crystal & symmetry & method & result & measured \\
\hline
cubic iron monogermanide & - & DFT (r2SCAN) & maximum local moment m$_{max}$ 2.26 Bohr magnetons; J$_s$ 0.00 T; magnitude of the spin polarisation of the Fermi-level density of states 0.00 %; E(lowest non-FM order) − E(FM) -16.3 meV per magnetic atom & ordered moment = 1 μB (for Fe), saturation moment per atom = 0.5 μB (B20, bulk, field-saturated helimagnet) \\
rhombohedral ordered NaBa$_{1.5}$Ca$_{2.5}$B$_3$N$_6$ (10$\bar{1}$0) & R$\bar{3}$m, rhombohedral & DFT (r2SCAN) & specific surface energy 0.9 J m-2 & - \\